formula	symmetry	method	result	experiment
monazite-type lanthanum vanadate	-	G0W0@r2SCAN	calculated minimum direct gap minus fundamental gap from G0W0, excluding exciton binding 0.13 eV	-
rhombohedral Li<sub>2</sub>O<sub>6</sub>TeZr	R3	HSE06	net magnetic moment μ 0.00 μB/atom	-
monoclinic calcium selenite (CaSeO<sub>3</sub>)	P2<sub>1</sub>/m	optB86b-vdW	crystallographic density D<sub>x</sub> 4.02 g/cm³; energy relative to competing phases 42 meV per atom	-
trigonal Ba<sub>2</sub>S<sub>3</sub>Th	P-3m1	PBEsol	enthalpy of formation -2.01 eV/atom	-
cubic perovskite strontium zirconate	-	r2SCAN	net magnetic moment μ 0.00 μB/atom	-
W2CoB2	Immm	r2SCAN	cell volume per atom 10.2 Å3/atom	volume = 10.26 Å³/atom (diffraction)
Be(OH)F	Cc	r2SCAN	cell volume per atom 8.7 Å3/atom	-
pyrite-type PbO2	Pa-3	r2SCAN	bulk elastic modulus 161 GPa	PbO2 (rutile type, P42/mnm): bulk modulus = 175 GPa